DFT results

We ran HSE06+D3 on BiS2 (C2/m) and found that its calculated band gap is 1.78 eV. Measurements on it find a band gap of 1.1 eV (monoclinic high-pressure phase, powder, UV-Vis-NIR spectroscopy). When neutral antisite arsenic on the aluminum sublattice (site 2 of 5) in Al5NAs4 (Cm) (50-atom simulation cell) is calculated with MS1, the calculated widest gap near the Fermi level is 0.568 eV. When neutral interstitial hydrogen in CsKSeF6 (P312) (27-atom simulation cell) is calculated with MS-PBEl, the net spin moment of the cell is 1 μB and the largest spin moment on one atom is 0.389 μB. When a neutral vacant phosphorus site (site 5 of 5) in In4Ga2P5As (Pm) (24-atom simulation cell, with respect to the elemental phases) is calculated with PBEsol, the defect formation energy is 2.19 eV. When a (110)-oriented surface of Pb4SnS5 (C2/m) (7.8 Å thick film) is calculated with HISS+SOC, the calculated band gap is 1.76 eV. As measured, bulk Pb0.8Sn0.2S (alloy, Pnma) has a band gap of 1.22 eV (295 K, diffuse reflectance). When a chlorine-on-fluorine substitution (3-fold site) in Na2ThF6 (P321) (sublattice concentration 1/18) is calculated with SevenNet-l3i5 (machine-learned potential), the substitution energy is 2.40 eV. When a (11-20)-oriented surface of V2GaC (R3m) (5.8 Å thick film) is calculated with TM, the net moment is 0.21 μB/atom. We ran PBEsol on a (100)-oriented surface of Fe2Co2Ni (I4mm) (6.1 Å thick film) and found that its work function is 4.44 eV. We ran r²SCAN+rVV10 on the (11-20) surface of NiCuF6 (R-3) (9.7 Å film) (remark: doubtful: it includes the strain energy of another functional's geometry) and found that its surface energy is 1.01 J/m2. We ran PBEsol+D3(BJ) on MgCu2SiS2TeSe (Cm) (remark: doubtful) and found that its hole mass (harmonic mean over directions) is 0.435 m_e. When PtNi2Cu3 (Cm) is calculated with EAM (force field), the shear modulus (Hill average) is 65.60 GPa, the Young's modulus (Hill average) is 174.0 GPa, the Poisson's ratio (Hill average) is 0.326, the longitudinal speed of sound in a polycrystal is 4.594 km/s, the transverse speed of sound in a polycrystal is 2.333 km/s and the elastic Debye temperature is 344.3 K. When AgTeI (C2/m) is calculated with PET-MAD-S 1.6 (machine-learned potential), the volume is 33.2 Å³/atom.